Computed values

tetragonal Sc<sub>4</sub>CSb<sub>2</sub> (I4/mmm, No. 139) by GGA-PBEsol => V/N 20.3 Å³ per atom
cubic Cs<sub>2</sub>LiIr(CN)<sub>6</sub> (Fm-3m, No. 225) by r²SCAN => V/N 19.2 Å³ per atom; vs measured: volume 19.25 Å³/atom (diffraction)
Sc4OsPt3 (Im-3m) by r²SCAN => V/N 17.3 Å³ per atom
orthorhombic BaAg<sub>3</sub>Al<sub>5</sub> (Cmcm, No. 63) by GGA-PBEsol => V/N 20.5 Å³ per atom
orthorhombic LiBiSnTe<sub>3</sub> (Imm2, No. 44) by r2SCAN+rVV10 => V/N 30.2 Å³ per atom
rhombohedral Hf<sub>3</sub>Al<sub>4</sub>C<sub>6</sub> (R-3m, No. 166) by r²SCAN => V/N 11.9 Å³ per atom
monoclinic Sc<sub>5</sub>Tc (C2/m, No. 12) by r²SCAN => V/N 22.6 Å³ per atom
monoclinic Ba<sub>2</sub>Bi<sub>2</sub>O<sub>5</sub> (P2<sub>1</sub>/c, No. 14) by HSE => V/N 19.1 Å³ per atom
monoclinic CsAs<sub>5</sub>S<sub>8</sub> (Cm, No. 8) by r2SCAN+rVV10 => V/N 24.1 Å³ per atom
cubic In<sub>2</sub>GaS<sub>4</sub> (Fd-3m, No. 227) by r²SCAN => V/N 22.2 Å³ per atom
orthorhombic NaBaLaWO<sub>6</sub> (Pnnn, No. 48) by r²SCAN => V/N 15.1 Å³ per atom
orthorhombic Hg<sub>3</sub>Te<sub>2</sub>S (Imm2, No. 44) by r2SCAN+rVV10 => V/N 31.4 Å³ per atom
rhombohedral HgSn(BO<sub>3</sub>)<sub>2</sub> (R-3, No. 148) by HSE => V/N 11.0 Å³ per atom
monoclinic PdSnAs (P2<sub>1</sub>/c, No. 14) by r²SCAN => V/N 20.5 Å³ per atom
tetragonal YAgSb<sub>2</sub> (P4/nmm, No. 129) by r²SCAN => V/N 24.6 Å³ per atom
tetragonal Sb<sub>2</sub>OSe<sub>2</sub> (P4/nmm, No. 129) by rev-vdW-DF2 => V/N 22.5 Å³ per atom
Mg2Sn3O8 (P4332) by r²SCAN => V/N 12.7 Å³ per atom
rhombohedral Sc<sub>4</sub>Ir<sub>2</sub>Pt (R-3m, No. 166) by r²SCAN => V/N 18.8 Å³ per atom
M'-LuTaO4 (P2/c) by r²SCAN => V/N 11.9 Å³ per atom; vs measured: volume 11.92 Å³/atom (diffraction)
tetragonal HfZrN<sub>2</sub> (P4/mmm, No. 123) by r²SCAN => V/N 11.8 Å³ per atom
Ag2ZnSiSe2S2 (C2) by HSE => V/N 22.6 Å³ per atom
double perovskite Sr<sub>2</sub>CrTaO<sub>6</sub> by r2SCAN+U => V/N 12.3 Å³ per atom
orthorhombic MgNiP (Pnma, No. 62) by r²SCAN => V/N 13.4 Å³ per atom
Ba3In2O5F2 (I4/mmm) by r²SCAN => V/N 16.7 Å³ per atom